formula & symmetry & method & average volume per atom [Å³ per atom] & observed \\
\hline
Fe$_2$CoKCl$_8$ & P1, triclinic & r2SCAN+U+rVV10 & 26 & - \\
Au$_3$Ag$_2$Pd & P2$_1$/m, monoclinic & r2SCAN & 17 & - \\
Mn5SiP2 & Immm & r2SCAN & 14 & - \\
Mn$_2$NbTi & Fm$\bar{3}$m, cubic & r2SCAN & 14 & - \\
Nb2PtSe4S2 & C2/m & r2SCAN+rVV10 & 21 & - \\
TiSrCsBr$_6$ & P1, triclinic & r2SCAN+U+rVV10 & 33 & - \\
RbCsAs & Pmma, orthorhombic & r2SCAN+rVV10 & 43 & - \\
AlCu$_5$La$_{12}$ & Immm, orthorhombic & r2SCAN & 30 & - \\
Gd4Si2O7S3 & I41/amd & r2SCAN & 15 & volume 14.93 Å³/atom (diffraction) \\
Al$_2$Ni$_2$Y & P4/nmm, tetragonal & r2SCAN & 16 & - \\
In$_3$ZnLa$_2$ & Fmmm, orthorhombic & r2SCAN & 27 & - \\
Cu3Zn2 & Fdd2 & r2SCAN & 12 & - \\